Computed values

[DFT-PBEsol] PtAgCuAl9 (P4mm, #99), neutral Pt_Cu, 48-atom cell: mean density of states in a window of roughly ±0.4 eV centred on EF = 0.300 states/eV per atom
[MACE-MPA-0 (machine-learned potential)] Y2S3 (Pnma), (010) surface, 3.8 Å film: surface formation energy = 0.40 J m⁻²
[DFT (LDA)] LaYGa2Al2 (P-3m1, #164), (11-20) face, 8.6 Å film: electron work function = 4.10 eV
[WC] BaMg2AgGa (I4mm, #107), neutral Ag_Ga, 25-atom cell, from the pure elements (remark: doubtful: it includes the strain energy of another functional's geometry): formation enthalpy = 0.38 eV
[DFT-PBEsol] CrPd3Au2 (P2/m, #10): unit cell dimension a = 3.957 Å, b lattice parameter = 3.862 Å, lattice parameter c = 6.270 Å
[OFR2] CsBi2F7 (Cmmm) (remark: doubtful: it includes the strain energy of another functional's geometry): formation energy per atom = -2.49 eV/atom
[DFT-PBEsol] MnIr4Ga3 (I4/mmm), neutral C interstitial, 32-atom cell, from the pure elements: formation enthalpy = 3.36 eV
[BEEF-vdW] Gd2AgZn (P4/mmm, #123), (110) face, 5.1 Å film: electron work function = 3.29 eV
[DFT-r2SCAN] Ta2PtAl3 (R-3m, #166), neutral N_i, 24-atom cell: mean density of states in a window of roughly ±0.4 eV centred on EF = 0.351 states/eV per atom
[r²SCAN+SOC] HfTiV2N4 (R3m), (11-20) surface, 4.5 Å film (remark: doubtful: it includes the strain energy of another functional's geometry): surface formation energy = 2.59 J m⁻²
[DFT-r2SCAN] La3Ru2Sn7 (P2/m, #10), In_Sn (site 3 of 4), 1 in 14: substitutional energy = 0.21 eV
[DFT-r2SCAN] HfV2P (Cmcm, #63), (100) face, 6.7 Å film: mean density of states in a window of roughly ±0.2 eV centred on EF = 0.880 states/eV per atom
[PET-OMAD-S (machine-learned potential)] Zr5MoRh4 (P4/mmm, #123), (101) face, 12.9 Å film: surface formation energy = 2.28 J m⁻²
[DFT-r2SCAN] PbN3Br (Pnma), (010) surface, 4.2 Å film: mean NN distance = 1.766 Å, slab thickness between the outermost nuclei = 3.042 Å, shortest interatomic contact = 1.162 Å
[SCAN] TiCu2Al (Fm-3m, #225), vanadium at the Ti position, 25% V: mean density of states in a window of roughly ±0.4 eV centred on EF = 0.419 states/eV per atom, DOS spin polarization near EF = 23.03 %, highest spin moment of any atom = 2.083 Bohr magnetons
[DFT-r2SCAN] RhPdO2 (R-3m, #166), (10-10) face, 4.4 Å film: computed band gap Eg = 0.00 eV; vs experimental value: bulk RhPdO2 (R-3m): band gap 0 eV (metallic, no gap)
[DFT-r2SCAN] NiAs-type MgTe (P63/mmc), (11-20) surface, 6.3 Å film: conduction band minimum below the vacuum level = 4.21 eV
[DFT-HSE06] Fe3CoNi, (11-20) film, about 7 Å thick (remark: not the ground state): mean density of states in a window of roughly ±0.2 eV centred on EF = 0.261 states/eV per atom, DOS spin polarization near EF = -13.02 %, highest spin moment of any atom = 3.333 Bohr magnetons
[PET-MAD-S 1.6 (machine-learned potential)] Sc3RuGa2Al2Zn (Amm2): transverse wave speed cT in a polycrystalline solid = 3.226 km s⁻¹, Debye temperature ΘD from the average sound velocity = 411.7 K
[AK13] VIn2AlO6 (R3): highest spin moment of any atom = 1.938 Bohr magnetons
[optPBE-vdW] Ba2AuIn4Ge3 (C222, #21): mean density of states in a window of roughly ±0.4 eV centred on EF = 0.409 states/eV per atom
[r²SCAN+rVV10] In7GaTe2Se6 (P3m1, #156), neutral Ga_Se (site 6 of 6), 48-atom cell, from the pure elements: formation enthalpy = 3.21 eV
[v2-sregTM] AgGaSe2 (P-4m2, #115), neutral Ag_Se, 32-atom cell (remark: doubtful: the moment doesn't fit the electron count, so bands are partly filled on this k-mesh): total magnetic moment per cell = 0.560 Bohr magnetons, highest spin moment of any atom = 0.061 Bohr magnetons
[DFT-PBEsol] MgV3O4F4 (Pm, #6), neutral v_V (next to 6 O), 24-atom cell, from the pure elements: formation enthalpy = 2.94 eV